DFT results

1. SrSiNbVO₈ (space group P3): DFT (r2SCAN) volume 14.0 Å3/atom
2. Lu₂TiNbO₇ (space group Cm): DFT (r2SCAN) volume 14.8 Å3/atom
3. CH₇N₇O₄ (space group Pc): HSE06+D3(BJ) (remark: doubtful: the cell isn't fully relaxed) volume 9.4 Å3/atom; vs experimental value: volume = 9.59 Å³/atom (293 K, diffraction)
4. Zn₂InSb₂ (space group I4/mmm): r2SCAN+SOC volume 25.4 Å3/atom
5. Mg₄Zn₃O₇ (space group R-3m), external pressure of 8 GPa: DFT (r2SCAN) volume 9.1 Å3/atom
6. Ta₃Ru₃Ga₂ (space group R3m): HSEsol volume 14.8 Å3/atom
7. ordered Sn₀.₅₆₂₅Si₀.₄₃₇₅ (space group P3m1), (0001) plane strained biaxially by -1.5%: DFT (PBEsol) volume 27.1 Å3/atom
8. Rb₃TcH₆ (space group Fm-3m): DFT (r2SCAN) volume 17.5 Å3/atom
9. Cu₃AsS₄ (space group P-43m), (001) plane strained biaxially by -1.6%: BEEF-vdW volume 19.0 Å3/atom; vs experimental value: unstrained Cu3AsS4 (Pmn21): volume = 18.37 Å³/atom (diffraction)
10. ordered Ga₁.₅Al₁.₅P₂N (space group P3m1), (11-20) plane strained biaxially by -3.6%: PBEsol+D3(BJ)-ATM volume 15.7 Å3/atom
11. Ag5Al4 (space group Immm), -2.4% biaxial strain in the (010) plane: DFT (r2SCAN) volume 16.3 Å3/atom
12. Sr₃Ag₂Zn₂P₄ (space group P-3m1), (10-10) plane strained biaxially by +1.2%: DFT (r2SCAN) volume 22.7 Å3/atom